DFT results

- ordered W0.5Mo0.5O3 (Fm-3m): PBE formation energy -2.0 eV atom⁻¹
- NiPdPtFe (Pmmm): PBEsol electronic DOS in a window of about ±0.2 eV centered on the Fermi energy 0.840 states/eV per atom, average v_F 3.019 10⁵ m/s, near-E_F spin polarization -55.90 %, largest on-site spin moment 3.223 μB
- TaAs (I4_1md), biaxial ε_∥ = -1%, (001) plane: MACE-MPA-0 (machine-learned potential) (remark: without LO-TO splitting) highest optical phonon frequency at Γ 266 cm-1 [measured: unstrained TaAs (non-centrosymmetric body-centred tetragonal, I41md): highest zone-centre phonon = 260.9 cm⁻¹ (single crystal, 300 K, polarized Raman scattering)]
- HfSi2O6 (C222), at 12 GPa: PBE (remark: doubtful) harmonic mean of the directional hole effective masses 2.144 mₑ
- InY2N3 (P-3m1): PET-MAD-S 1.6+D3(BJ) (machine-learned potential) average volume per atom 14 Å^3/atom
- ZrAl2SrO6 (I-42m): MS2 calculated minimum direct band gap 3.085 eV
- CdPbTe2 (R3m): PW91 harmonic mean of the directional hole effective masses 0.503 mₑ, elastic modulus C11 33.54 GPa, elastic modulus C12 23.30 GPa, elastic modulus C13 23.23 GPa, elastic modulus C33 43.65 GPa
- Al3In3PSb5 (P3m1): PET-MAD-S 1.6 (machine-learned potential) (remark: without LO-TO splitting) highest optical phonon frequency at Γ 358 cm-1